When Ca3AsCl3 (Pm-3m) is calculated with LDA, the compression modulus is 45 GPa.
We ran GGA-PBE on Cu3Co (Pmmm) (+3% biaxial strain parallel to (001)) and found that its density of states within about 0.2 eV of the Fermi energy is 0.920 states/eV per atom, its mean carrier speed at the Fermi energy is 2.859 10⁵ m/s, its spin polarization P close to the Fermi level is -65.19 %, its largest atomic spin magnetic moment is 1.535 μB, its strain energy is 18.59 meV per atom and its average in-plane normal stress (+ tensile, − compressive) is 7.811 GPa.
When Ca3AsSb (Pmm2) (+2% (001) biaxial strain, out-of-plane dimension fixed) is calculated with B3LYP, the calculated E_gap is 1.7 eV.
When macedonite (TiPbO3) (-0.75% biaxial strain parallel to (100)) is calculated with WC, the V/N is 12 A^3/atom. In the lab, unstrained TiPbO3 (P4mm) shows a volume of 12.63 Å³/atom (diffraction).
When In3Sc4N7 (R-3m) (-1% biaxial strain parallel to (0001)) is calculated with GGA-PBE, the lattice parameter along the a axis is 3.227 angstrom, the c-axis length is 55.57 angstrom, the volumetric mass density is 6.188 g/cm³, the ⟨dNN⟩ is 2.269 angstrom, the d_min(In–first shell) is 2.319 angstrom and the maximum first-shell bond length around indium is 2.325 angstrom.
We ran LDA on GeSnO4 (Cmmm) (-3% uniaxial strain along [010]) and found that its V/N is 10 A^3/atom.
We ran GGA-PBE on Ag2NbOsO6 (R-3) and found that its density of states within about 0.2 eV of the Fermi energy is 0.420 states/eV per atom.
We ran LAK on ilmenite NaBiO3 (R-3) (remark: doubtful: it includes the strain energy of another functional's geometry) and found that its formation enthalpy is -1.3 eV atom⁻¹.
We ran GFN1-xTB (tight binding) on Mo4S7Se (Pm) (-4.5% biaxial strain in the (001) plane) (remark: doubtful: it relaxed to a cell whose proportions differ from the given one's by over 8%) and found that its strain energy is 45.79 meV per atom and its average in-plane normal stress (+ tensile, − compressive) is -9.665 GPa.
We ran WC on PbLi3 (Fm-3m) and found that its density of states within about 0.2 eV of the Fermi energy is 0.318 states/eV per atom and its mean carrier speed at the Fermi energy is 8.353 10⁵ m/s.
We ran GGA-PBEsol on CdCaAg4La2 (P4/mmm) and found that its formation enthalpy is -0.3 eV atom⁻¹.
We ran HSE06@PBE on ordered ZnS0.75Se0.25 (P3m1) (3 GPa) and found that its calculated E_gap is 2.9 eV.
We ran GGA-PBE on Ba3AsBi (P63/mmc) and found that its stiffness matrix element C11 is 34.44 GPa, its stiffness matrix element C12 is 7.70 GPa, its stiffness matrix element C13 is 6.75 GPa, its stiffness matrix element C33 is 30.79 GPa and its stiffness matrix element C44 is -15.59 GPa.
When InGaO3 (R3c) (-1.5% biaxial strain in the (0001) plane) is calculated with GGA-PBEsol, the calculated Eg (direct) is 1.852 eV. As measured, unstrained InGaO3 (β-Ga2O3 type, C2/m) has a band gap of 3.3 eV (approximate).
When Ni (-1.5% biaxial strain parallel to (111)) is calculated with GGA-PBE, the net magnetic moment μ is 0.6 μB per atom. Experimentally, unstrained Ni (fcc, Fm-3m) has a saturation moment per atom of 0.62 μB.
When M'-type TaYO4 (+0.8% biaxial strain parallel to (001)) is calculated with GGA-PBE, the calculated E_gap is 4.1 eV. As measured, TaYO4 (P2/c) has an optical gap of 5.1 eV (at an unstated temperature, from absorption and luminescence, on a powder).